DFT results

[r²SCAN+D4] Ga3AlP3Sb (R3m) (remark: doubtful: the gap is so narrow that the bands may be crossed or inverted): calculated smallest valence-to-conduction band gap at the same k-point = 0.122 eV
[hybrid DFT (HSE06)] CaWO4 (calcium tungstate) (I41/amd), (100) surface plane, 11.0 Å thick film: calculated smallest valence-to-conduction band gap at the same k-point = 6.064 eV
[rVV10] Bi2OS2 (C2/m), two-dimensional structure, 1L: calculated smallest valence-to-conduction band gap at the same k-point = 1.825 eV; vs measured: Bi2OS2 (P4/nmm): optical gap 0.99 eV (from a Tauc plot that assumes a direct transition, at an unstated temperature, by diffuse reflectance, on a powder)
[hybrid DFT (HSE06)] Mg3SSe2 (Cc): calculated smallest valence-to-conduction band gap at the same k-point = 3.829 eV
[vdW-DF-cx] PtS2 (platinum disulfide) (Pbca), two-dimensional structure, layer count 2: calculated smallest valence-to-conduction band gap at the same k-point = 1.754 eV
[DFT-PBEsol] (100)-oriented Rb2NiAs2 surface (Cmcm), 6.8 Å thick film: calculated smallest valence-to-conduction band gap at the same k-point = 0.173 eV
[sX-LDA] CsBiSTe (R3m), (11-20) surface, 13.0 Å film: calculated smallest valence-to-conduction band gap at the same k-point = 2.006 eV
[HISS] Mo2SeTe3 (Cm), sheet, 2 layers: calculated smallest valence-to-conduction band gap at the same k-point = 1.294 eV, directional harmonic mean hole mass ⟨1/m_h*⟩⁻¹ = 0.568 m_e
[hybrid DFT (HSE06)] CsAgSe4 (P212121), (100) surface, 8.6 Å film: calculated smallest valence-to-conduction band gap at the same k-point = 0.929 eV; vs measured: bulk CsAgSe4 (P212121): band gap 1.63 eV (optical diffuse reflectance)
[HSE12] CeTi2O6 (P-31m): calculated smallest valence-to-conduction band gap at the same k-point = 4.019 eV, directional harmonic mean hole mass ⟨1/m_h*⟩⁻¹ = 2.592 m_e; vs measured: CeTi2O6 (C2/m): band gap 2.7 eV
[hybrid DFT (HSE06)] CdCN2 (R-3m), (11-20) surface, 12.3 Å film: calculated smallest valence-to-conduction band gap at the same k-point = 3.355 eV
[HISS] (100)-oriented RbLi2F3 surface (Immm), 9.6 Å thick film: calculated smallest valence-to-conduction band gap at the same k-point = 8.537 eV
[DFT-PBEsol] (101)-oriented Cd2GeSe4 surface (I-42m), 15.7 Å thick film: calculated smallest valence-to-conduction band gap at the same k-point = 1.574 eV
[SOGGA] (100)-oriented Ga5PAs2Sb2 surface (I-4m2), 4.1 Å thick film: calculated smallest valence-to-conduction band gap at the same k-point = 0.828 eV
[HISS] (010)-oriented Pb6S2SeTe3 surface (C2/m), 6.6 Å thick film: calculated smallest valence-to-conduction band gap at the same k-point = 0.574 eV
[WC] (010)-oriented Ga2AlAsSe3 surface (Cm), 5.8 Å thick film (remark: doubtful: the cell's symmetry or starting geometry may have kept it from a lower structure): calculated smallest valence-to-conduction band gap at the same k-point = 0.509 eV
[hybrid DFT (HSE06)] (001)-oriented SrPb2F6 surface (Immm), 12.4 Å thick film: calculated smallest valence-to-conduction band gap at the same k-point = 6.069 eV
[hybrid DFT (HSE06)] (010)-oriented Ga3NPAs surface (Imm2), 7.4 Å thick film: calculated smallest valence-to-conduction band gap at the same k-point = 0.787 eV
[HSE06+D3] Sb2SeTe2 (P2/m): calculated smallest valence-to-conduction band gap at the same k-point = 0.494 eV; vs measured: Sb2SeTe2 (alloy, R-3m): band gap 0.42 eV (98 K, FTIR)
[DFT (LDA)] (010)-oriented MgCd2O3 surface (Cc), 5.2 Å thick film: calculated smallest valence-to-conduction band gap at the same k-point = 1.297 eV
[DFT (r2SCAN)] (11-20)-oriented Hf2CN4 surface (P-3m1), 7.0 Å thick film: calculated smallest valence-to-conduction band gap at the same k-point = 2.478 eV
[hybrid DFT (HSE06)] SrCrO4 (I41/a), (001) surface, 9.2 Å film: calculated smallest valence-to-conduction band gap at the same k-point = 4.004 eV
[GAM] (010)-oriented CuHgSI surface (Pna21), 8.3 Å thick film: calculated smallest valence-to-conduction band gap at the same k-point = 1.185 eV
[DFT-PBEsol] Rb2ZnAsH (P21/m), (100) surface, 13.4 Å film: calculated smallest valence-to-conduction band gap at the same k-point = 1.518 eV
[hybrid DFT (HSE06)] (110)-oriented Fr2PdH6 surface (Fm-3m), 9.6 Å thick film: calculated smallest valence-to-conduction band gap at the same k-point = 4.337 eV
[HISS] In2AlNP2 (Imm2), (010) surface, 5.9 Å film: calculated smallest valence-to-conduction band gap at the same k-point = 0.728 eV
[hybrid DFT (HSE06)] (100)-oriented CdSn4Te5 surface (I4/mmm), 8.8 Å thick film: calculated smallest valence-to-conduction band gap at the same k-point = 0.952 eV
[DFT (r2SCAN)] (001)-oriented K2Pd3Te4 surface (Fmmm), 6.7 Å thick film: calculated smallest valence-to-conduction band gap at the same k-point = 0.993 eV
[hybrid DFT (HSE06)] K2Na2ThO4 (C2/m), (001) surface, 21.3 Å film: calculated smallest valence-to-conduction band gap at the same k-point = 2.656 eV
[hybrid DFT (HSE06)] PbSn2S2Se (Cmc21), (110) surface, 17.0 Å film (remark: doubtful: the cells may differ in a second way, such as a distortion that only some of them made, so their differences needn't come from the stated change): calculated smallest valence-to-conduction band gap at the same k-point = 1.683 eV
[hybrid DFT (HSE06)] Y3CuO6 (P-1): calculated smallest valence-to-conduction band gap at the same k-point = 2.563 eV
[HSE03] (11-20)-oriented MgZn4S3Te2 surface (R3m), 8.0 Å thick film: calculated smallest valence-to-conduction band gap at the same k-point = 2.752 eV